Computed values

Rh2Sn6Ge (space group P-3m1); PET-MAD, harmonic, on a structure that the potential relaxed and DFT didn't; minimum optical mode frequency at Γ from a machine-learning force field (MLFF, imaginary modes negative): 6 1/cm; maximum phonon frequency at Γ from a machine-learned interatomic potential (no NAC): 251 1/cm; lowest phonon frequency at cell-doubling wavevectors from a machine-learning potential (negative if imaginary): 3 1/cm; MLIP minimum phonon frequency ω_min (negative if imaginary, otherwise 0): 0 1/cm; MLIP maximum phonon frequency: 251 1/cm; mean phonon frequency ⟨ω⟩ (MLIP): 130 1/cm
KIrO4 (potassium iridium oxide) (space group I41/amd, No. 141); HSE06; theoretical VBM–CBM gap: 2.12 eV
Li3Ni2RuO6 (space group C2); r2SCAN+U; rigidity modulus: 83 GPa; modulus of elasticity in tension: 207 GPa
TcOsMnLiO6 (space group C2, No. 5); r2SCAN+U; bulk modulus B: 149 GPa
MgO (space group Pm-3n), no spin; r2SCAN+U; ρ: 2.32 g cm⁻³; vs expt.: MgO (periclase, Fm-3m): density 3.58 g/cm³ (298 K)
Sr2Mg3O5 (strontium magnesium oxide) (space group P-1, No. 2); r²SCAN; ΔH_f: -2.85 eV per atom
AuHfTiO5 (space group Pbcn); r2SCAN+U; V/N: 12.7 Å3/atom
PbSnSe2 (lead tin selenide) (space group R-3m, No. 166), (10-17) face; r2SCAN+rVV10; specific surface energy: 0.38 J m⁻²
ordered In0.5Al0.5S (space group P3m1, No. 156); optB86b-vdW; V/N: 25.0 Å3/atom
PtY2P2S (space group P21/m, No. 11); r2SCAN+rVV10; total magnetic moment per atom: 0.00 μB/atom
wurtzite-stannite copper cadmium germanium sulfide; r²SCAN; theoretical VBM–CBM gap: 0.81 eV; vs expt.: band gap 2.04 eV (powder, external quantum efficiency edge)
V6WO12 (vanadium tungsten oxide) (space group R-3, No. 148); r²SCAN; rigidity modulus: 84 GPa; modulus of elasticity in tension: 222 GPa
Cu4MgO3 (space group C2/c); r²SCAN; V/N: 12.2 Å3/atom
Ni2InAlO5 (nickel indium aluminum oxide) (space group P-6m2, No. 187); r2SCAN+U; V/N: 10.5 Å3/atom
NbVS3 (space group P-3c1); r2SCAN+rVV10; ΔH_f: -1.35 eV per atom
BeAlZrBO6 (space group P-1); r²SCAN; theoretical smallest direct gap: 4.52 eV